Calculated properties

CrMo3C2N2 in P3m1 by DFT (r2SCAN) → unit-cell edge length a 2.833 Å, lattice constant c 11.13 Å
SnGe6Si in Cm by DFT (r2SCAN) → unit-cell edge length a 26.70 Å, length of lattice vector b 4.072 Å, lattice constant c 7.058 Å
MnPt₂Sn₄ in R3̄m, Au replacing Pt (AuPt), 1 in 8 by DFT (r2SCAN) → unit-cell edge length a 4.390 Å, lattice constant c 27.42 Å, average distance from the impurity site to the 8 nearest atoms 2.824 Å, relative change in volume per atom 0.922 %
Nb3S4 in P63/m, Ti substituting for Nb, 1 in 12 by DFT (r2SCAN) → unit-cell edge length a 9.668 Å, lattice constant c 3.381 Å, average distance from the impurity site to the 8 nearest atoms 2.648 Å, relative change in volume per atom 0.334 %
Ag3PSe4 in Pmn21, Cr substituting for Ag (site 2 of 2), 1 in 12 by DFT (r2SCAN) → unit-cell edge length a 7.956 Å, length of lattice vector b 7.328 Å, lattice constant c 6.660 Å, average distance from the impurity site to the 6 nearest atoms 2.804 Å, relative change in volume per atom -0.443 %
MgZr6Sn in P-6m2, Ga substituting for Sn, 1 in 6 by DFT (r2SCAN) → unit-cell edge length a 6.315 Å, lattice constant c 5.158 Å, average distance from the impurity site to the 12 nearest atoms 3.113 Å, relative change in volume per atom -0.625 %
K₂MoO₃S in P1̄, Se replacing S (SeS), 1 in 4 by hybrid DFT (HSE06) → unit-cell edge length a 6.229 Å, length of lattice vector b 7.227 Å, lattice constant c 7.834 Å, d_avg (doped site to nearest atom) 2.370 Å, relative change in volume per atom 1.352 %
ordered Ga₀.₇₅Al₀.₂₅N in P3m1 by DFT (r2SCAN) → unit-cell edge length a 3.167 Å, lattice constant c 20.58 Å
MnC4N6 in P42/mnm by hybrid DFT (HSE06) (remark: not the ground state) → unit-cell edge length a 7.134 Å, lattice constant c 7.483 Å
BeCdSn2As4 in I-42m, Li substituting for Be, 1 in 5 by DFT (r2SCAN) → unit-cell edge length a 5.899 Å, lattice constant c 11.65 Å, average distance from the impurity site to the 4 nearest atoms 2.432 Å, relative change in volume per atom 1.274 %
BaGeP2 in I-42d by DFT (r2SCAN) → unit-cell edge length a 7.211 Å, lattice constant c 7.981 Å, mass per unit volume 4.352 g/cm3, mean nearest-neighbor separation 2.563 Å, average distance from P to its 2 nearest neighbors 2.337 Å
AuCu₅, (101̄0)-oriented slab, about 12 Å thick ({11-20} on the underlying hexagonal axes) by DFT (PBEsol) → unit-cell edge length a 4.234 Å, length of lattice vector b 4.498 Å, mean nearest-neighbor separation 2.498 Å, geometric thickness (center to center of the outermost atoms) 10.18 Å
VRh6Ga in P4/mmm by DFT (r2SCAN) → unit-cell edge length a 3.794 Å, lattice constant c 7.564 Å
Sr2MgMoO6 in P-1 by DFT (PBEsol) → unit-cell edge length a 5.533 Å, length of lattice vector b 5.533 Å, lattice constant c 5.575 Å [observed: a = 5.569 Å (neutron powder diffraction, on the paper's own axes)]
Nb₂Co₂GaSb in I4̄2d, Ta replacing Nb (TaNb), 1 in 8 by DFT (r2SCAN) → unit-cell edge length a 5.816 Å, lattice constant c 11.60 Å, average distance from the impurity site to the 10 nearest atoms 2.747 Å, relative change in volume per atom -0.058 %
Ti₃Zn₃N in Fd3̄m, vanadium replacing Ti, 1 in 12 by DFT (r2SCAN) → unit-cell edge length a 11.37 Å, average distance from the impurity site to the 2 nearest atoms 2.048 Å, relative change in volume per atom -0.761 %
B2 VRu in Pm3̄m, Lu replacing vanadium (Lu_V), 12.5% Lu by DFT (PBEsol) → unit-cell edge length a 3.015 Å, average distance from the impurity site to the 8 nearest atoms 2.711 Å, relative change in volume per atom 4.503 %
RbH₃O₂ in Cmc2₁, Na replacing Rb (NaRb), 1 in 6 by hybrid DFT (HSE06) → unit-cell edge length a 4.116 Å, length of lattice vector b 11.43 Å, lattice constant c 5.871 Å, average distance from the impurity site to the 22 nearest atoms 2.983 Å, relative change in volume per atom -3.323 %
Mo₂Ru₃Co₂ in P3m1, Ni replacing Co (NiCo) (site 4 of 4), 8.33% Ni by DFT (r2SCAN) → unit-cell edge length a 2.709 Å, lattice constant c 29.75 Å, average distance from the impurity site to the 12 nearest atoms 2.610 Å, relative change in volume per atom -0.049 %
ε-InSe, Be replacing Se (BeSe) (site 2 of 2), 1 in 16 by r²SCAN+D3(BJ) → unit-cell edge length a 4.024 Å, lattice constant c 16.69 Å, average distance from the impurity site to the 3 nearest atoms 2.484 Å, relative change in volume per atom -1.057 %
β-AgAlO₂ by hybrid DFT (HSE06) → unit-cell edge length a 5.450 Å, length of lattice vector b 6.975 Å, lattice constant c 5.406 Å, mass per unit volume 5.393 g/cm3, mean nearest-neighbor separation 1.910 Å, closest atom–atom distance 1.756 Å [observed: a = 5.431, b = 6.98, c = 5.375 Å (diffraction, on the paper's own axes)]
TaW6Mo in P4/mmm by DFT (r2SCAN) → unit-cell edge length a 4.492 Å, lattice constant c 6.374 Å
Y₃NbRu₄ in P4/mmm by DFT (r2SCAN) → unit-cell edge length a 3.303 Å, lattice constant c 13.58 Å, mass per unit volume 8.566 g/cm3, mean nearest-neighbor separation 2.832 Å, closest atom–atom distance 2.751 Å
Hf2ZrIr9 in P4/mmm by DFT (r2SCAN) → unit-cell edge length a 3.947 Å, lattice constant c 11.84 Å
MnSe in R-3m by DFT (PBEsol) (remark: not the ground state) → unit-cell edge length a 3.725 Å, lattice constant c 26.32 Å
IrPTe in P21/c by DFT (r2SCAN) → unit-cell edge length a 6.306 Å, length of lattice vector b 6.063 Å, lattice constant c 6.249 Å, mass per unit volume 10.05 g/cm3, mean nearest-neighbor separation 2.428 Å, β angle of the conventional unit cell 103.9 degrees
Ag₃Al₅ in P4̄m2 by DFT (r2SCAN) → unit-cell edge length a 4.038 Å, lattice constant c 8.105 Å
MgInAl in I4mm by DFT (r2SCAN) → unit-cell edge length a 3.134 Å, lattice constant c 12.79 Å
CdSiP₂ chalcopyrite, Pb replacing Si (PbSi), 1 in 8 by hybrid DFT (HSE06) → unit-cell edge length a 5.732 Å, lattice constant c 10.66 Å, average distance from the impurity site to the 4 nearest atoms 2.556 Å, relative change in volume per atom 2.994 %
Zr2N2Te in P-3m1 by DFT (r2SCAN) → unit-cell edge length a 3.697 Å, lattice constant c 7.092 Å, mass per unit volume 6.688 g/cm3, mean nearest-neighbor separation 2.353 Å, average distance from Te to its 18 nearest neighbors 3.408 Å
TiNbGaC in P6₃mc by DFT (r2SCAN) → unit-cell edge length a 3.085 Å, lattice constant c 13.55 Å
Mo₄SSe₃Te₄ in P1 by r²SCAN+rVV10 → unit-cell edge length a 3.402 Å, length of lattice vector b 5.880 Å, lattice constant c 14.08 Å